Mg3RhGa2 intermetallic (Immm), [100] axis strained uniaxially by +2% / MACE-MPA-0 (machine-learned potential) (remark: doubtful: it relaxed to a cell whose proportions differ from the given one's by over 8%) / volume per atom 18.4 Å³/atom
Sc3N2 (P-3m1) / hybrid DFT (HSE06) / B_0 133 GPa
In2ZrF6 (C2/m), +1% uniaxial strain along [100] / DFT (r2SCAN) / unit cell dimension a 6.941 Å / unit-cell parameter b 7.647 Å / average nearest-neighbor distance 2.128 Å / shortest In nearest-neighbour distance 2.515 Å / d_max from In to its first coordination shell 2.572 Å
beryllium magnesium telluride (BeMg3Te4) (P-43m) / DFT (r2SCAN) / ΔE_f -0.87 eV atom⁻¹
magnesium sulfide (MgS) (P42/mnm) / DFT-PBEsol / volume per atom 23.5 Å³/atom [expt.: MgS (Fm-3m): volume 17.61 Å³/atom (diffraction)]
ZrMoS4 (Pm), +3% biaxial strain in the (001) plane / rVV10 / volume per atom 21.1 Å³/atom
lithium silver chloride (Li4AgCl5) (R3m) / PET-OMat-S (machine-learned potential) / ΔE_f -1.70 eV atom⁻¹
Na2CdZn3AlGaS8 (P1) / DFT (r2SCAN) / directional harmonic mean hole mass ⟨1/m_h*⟩⁻¹ 0.689 m0 / polycrystalline shear modulus in the Voigt-Reuss-Hill approximation 20.60 GPa / VRH-averaged elastic modulus E 55.31 GPa / Poisson's ratio ν_H in the Hill approximation 0.343 / polycrystalline longitudinal sound velocity 5.078 km/s